We ran r²SCAN on Sn2Nb3Hf3 in R-3, No. 148 (2 + 2 superlattice) and found that its density of states within about 0.4 eV of the Fermi energy is 0.945 states/eV per atom.

We ran LDA on D023 Al3Zr and found that its cell volume per atom is 16.5 A^3/atom. When Al3Zr (I4/mmm) is measured, the volume is 17.34 Å³/atom (diffraction).

We ran mBEEF on HgAgNi8Hf2 in Pmn21, No. 31 (2 + 2 superlattice) and found that its density of states within about 0.4 eV of the Fermi energy is 0.673 states/eV per atom.

We ran r²SCAN on Pt2Ir2PdV in C2/m, No. 12 (1 + 1 superlattice) and found that its cell volume per atom is 14.4 A^3/atom.

When Pt4La in I4/mmm, No. 139 is calculated with PBEsol, the formation energy per atom is -0.47 eV/atom.

When CeSeCl in P4/nmm, No. 129 is calculated with PBEsol+SOC (remark: doubtful: differences from other cells or methods may come from unequal k-meshes, smearings or other settings), the net spin moment is 0.29 μ_B/atom.

When ordered Hf0.5Zr0.5CuSn0.5Si0.5P in P-4m2, No. 115 (2 + 2 superlattice) is calculated with r²SCAN, the formation energy per atom is -0.60 eV/atom.

We ran r²SCAN on SnAlTa3Zr in Aem2, No. 39 (1 + 1 superlattice) and found that its density of states within about 0.4 eV of the Fermi energy is 0.596 states/eV per atom.

We ran r²SCAN on Rh2SrB2 in Fddd, No. 70 and found that its density is 6.923 g/cm³, its nearest-neighbor distance averaged over all atoms is 2.298 Å, its unit cell dimension a is 6.039 Å, its unit-cell edge length b is 9.405 Å, its c is 10.64 Å and its mean bond length at the Rh site for 4-fold coordination is 2.119 Å. Measurements on it find a = 5.989 Å (axes reordered to a<b<c, on the paper's own axes).

We ran PET-OMat-S (machine-learned potential) on ordered Fe2CoSi0.5Ge0.5 in P-4m2, No. 115 (1 + 1 superlattice) and found that its cell volume per atom is 11.4 A^3/atom.

We ran AM05 on Mg2PbSnSe2Te2 in P3m1, No. 156 (1 + 1 superlattice) and found that its electron band mass is 0.33 m_e.

When YLuH2ClI3 in P3m1 (1 + 1 superlattice) is calculated with r2SCAN+D3(BJ), the hole effective mass (harmonic mean over directions) is 1.345 m_e.

When GaAlPtNiZr8 in P422, No. 89 (1 + 1 superlattice) is calculated with HSE06, the density of states within about 0.4 eV of the Fermi energy is 0.932 states/eV per atom.

When MoW in P4/mmm (3 + 3 superlattice) is calculated with PBEsol, the incompressibility is 303 GPa.

When GaInPd2ScLa in P2/m, No. 10 (1 + 1 superlattice) is calculated with PET-OMAD-S (machine-learned potential), the incompressibility is 84 GPa.

When Y2C3N6 in C2/m, No. 12 is calculated with PET-OMAD-S (machine-learned potential), the Voigt–Reuss–Hill shear modulus is 44.73 GPa, the modulus of elasticity (Hill average) is 117.5 GPa, the Poisson's ratio (Voigt–Reuss–Hill average) is 0.313, the polycrystalline longitudinal sound velocity is 6.763 km s⁻¹, the isotropic aggregate V_S is 3.526 km s⁻¹ and the θ_D from elastic constants is 506.1 K.

When HfTi2CrC2N2 in Cm, No. 8 (2 + 2 superlattice) is calculated with r²SCAN (remark: doubtful: it includes the strain energy of another functional's geometry), the formation energy per atom is -1.24 eV/atom.

We ran PBEsol on Co2Ir3Zn3 in Pmmn, No. 59 (2 + 2 superlattice) (remark: doubtful) and found that its density of states within about 0.4 eV of the Fermi energy is 0.968 states/eV per atom, its spin polarisation of the electronic states near the Fermi level is 11.77 % and its maximum site-projected spin moment is 1.123 Bohr magnetons.

We ran HSE06 on Tl2PbCaSe2Br2 in R3m, No. 160 (1 + 1 superlattice) and found that its calculated E_gap is 1.68 eV.

We ran r²SCAN on NiCuO2 in Pmmm, No. 47 (3 + 3 superlattice) and found that its incompressibility is 188 GPa.

When NiTiGe in Pnma, No. 62 is calculated with r2SCAN+rVV10, the formation energy per atom is -0.73 eV/atom.

When GaTi2C in R3m, No. 160 is calculated with SevenNet-0 (machine-learned potential), the Voigt–Reuss–Hill shear modulus is 64.71 GPa, the modulus of elasticity (Hill average) is 168.9 GPa, the elastic constant C11 is 250.8 GPa, the elastic constant C12 is 112.3 GPa, the elastic constant C13 is 93.71 GPa and the elastic constant C33 is 209.3 GPa.

When 3R-WSe2 is calculated with r2SCAN+rVV10, the cell volume per atom is 20.7 A^3/atom. Measurements on WSe2 (P63/mmc) find a volume of 20.26 Å³/atom (diffraction).

When TiCuAu in P6/mmm (2 + 2 superlattice) is calculated with LAK, the density of states within about 0.4 eV of the Fermi energy is 0.678 states/eV per atom.